Re2S3Se, sheet
functional: DFT-r2SCAN
remark: doubtful
work function Φ: 4.44 eV

2H-SiC, biaxial ε_∥ = +1%, (11-20) plane
functional: HSE06@PBE
theoretical minimum direct band gap: 5.047 eV
experiment: unstrained SiC (3C, F-43m): smallest direct gap 5.8 eV (X5v-X1c critical point transition, assigned with band calculation, reflectivity)

InSb (P63/mmc)
functional: DFT-PBEsol
volume per atom: 27.7 A^3/atom
experiment: InSb (F-43m): volume 34.12 Å³/atom (diffraction)

tetragonal KMnP (P4/nmm, #129), biaxial ε_∥ = -3%, (001) plane
functional: DFT-PBE
remark: not the ground state
volume per atom: 24.7 A^3/atom
experiment: unstrained KMnP (P4/nmm): volume 23.36 Å³/atom (diffraction)

BAl3As4 (Amm2), +3% biaxial strain in the (100) plane
functional: DFT-PBEsol
volume per atom: 21.4 A^3/atom

NaAlTe2 (I4/mcm)
functional: DFT-PBEsol
remark: doubtful
directional harmonic mean hole mass ⟨1/m_h*⟩⁻¹: 0.479 m_e

hexagonal Ni₄AlSi (P-6m2, #187), lattice parameters set to Ni₄InSi values
functional: revTPSS
density of states within about 0.2 eV of the Fermi energy: 0.613 states/eV per atom

orthorhombic Hf₂ZrNbO₈ (Pmm2, #25), biaxial ε_∥ = +0.75%, (001) plane
functional: DFT-PBE
strain energy E_s: 2.013 meV atom⁻¹
mean in-plane stress (negative in compression): 4.111 GPa

orthorhombic Ga₂AlPAs₂ (Imm2, #44)
functional: PET-OMat-S (machine-learned potential)
compression modulus: 67 GPa

MgBi2Se4, sheet, on the lattice of MgIn2Se4
functional: DFT-PBEsol
mean nearest-neighbour (NN) spacing: 2.752 Å
thickness d from the bottommost to the topmost atom: 11.36 Å
average Bi-site bond length (4 nearest neighbors): 2.800 Å

hexagonal SiO₂ (P6₂22, #180), biaxial ε_∥ = -1.2%, (10-10) plane
functional: non-SCC DFTB (tight binding)
volume per atom: 12.9 A^3/atom
experiment: unstrained SiO2 (P6222): volume 13.23 Å³/atom (diffraction)

HfZrSiGe (Pm), on the lattice of HfTiSiGe
functional: DFT-PBE
density of states within about 0.2 eV of the Fermi energy: 0.239 states/eV per atom

TlSe-type In₀.₅Ga₀.₅Se (I4/mcm, #140), biaxial ε_∥ = +1.5%, (110) plane
functional: WC
volume per atom: 24.9 A^3/atom

FeCoB2 (Pmc21)
functional: DFT-PBE
net spin moment: 0.27 μB/atom

Hf₂TiS₃Se₃, atomically thin sheet
functional: DFT-PBEsol
theoretical minimum direct band gap: 0.186 eV

PbGeZrTiO6 (Pmm2)
functional: HSE03
theoretical minimum direct band gap: 3.834 eV